Calculated properties

| formula | space group | system | theory | remark | result | measured |
|---|---|---|---|---|---|---|
| Na₃CrBr₆ | P3̄1c | - | LDA | doubtful: it includes the strain energy of another functional's geometry | formation energy -1.5 eV per atom | - |
| Sr₂MgReO₆ | I4/m | - | PBEsol | - | volume 12 Å³ per atom | Sr2MgReO6 (I4/mmm): volume 12.30 Å³/atom (diffraction) |
| W₂SSe₃ | Pmm2 | - | HSE06 | - | theoretical band gap 1.3 eV | - |
| Ti₂CoNi | I4/mmm | - | r2SCAN | - | density of states within about 0.2 eV of the Fermi level 1.283 states/eV per atom; shear modulus (Hill average) 35.00 GPa; Young's modulus (Hill average) 98.13 GPa; elastic constant C11 200.2 GPa; elastic constant C12 151.5 GPa; elastic constant C13 143.9 GPa | - |
| Mn₄Pd₄Pt₅ | I4/m | - | vdW-DF-cx+SOC | - | net magnetic moment 1.3 μB per atom | - |
| CdI2-type silicon disulfide | - | - | HSE12s | - | theoretical band gap 2.2 eV | - |
| Nb₂RuIrO₈ | Imm2 | +1.5% isotropic strain within the (001) plane | TM | - | net magnetic moment 0.1 μB per atom | - |
| Co₈Pt | I4/mmm | using the Co₈Ni cell parameters | PBEsol | - | net magnetic moment 1.5 μB per atom | - |
| wurtzite gallium arsenide | P6₃mc | (112̄0) plane strained biaxially by +3%, remaining dimensions unchanged | LDA+SOC | doubtful: the gap is so narrow that the bands may be crossed or inverted | theoretical band gap 0.0 eV | unstrained GaAs (zincblende, F-43m): band gap 1.4 eV |
| PtAg₂Au₂ | Cm | - | PBEsol | - | formation energy 0.0 eV per atom | - |
| CaAl₂Te₄ | I422 | +3% isotropic strain within the (110) plane | CAM-B3LYP | - | theoretical smallest direct gap 4.843 eV | - |
| HfMn₂Zn₃ | P4/mmm | - | HSEsol | not the ground state | volume 16 Å³ per atom | - |
| V₇Rh | Im3̄m | - | HSE06 | - | lowest optical phonon at the zone centre (negative if imaginary) 145.3 cm⁻¹ | - |
| Heusler-type trimanganese silicide | - | -0.5% isotropic strain within the (001) plane | MVS | - | net magnetic moment 1.8 μB per atom | - |
| CBrN | I4mm | at a pressure of 4 GPa | TASK | - | theoretical band gap 5.3 eV | - |
| C₁₈H₈N₄O₂ | P2₁/c | at a pressure of 1 GPa | r2SCAN+D3(BJ) | - | longest distance from H to its first shell of neighbours 1.082 Å; change in volume -5.350 % | - |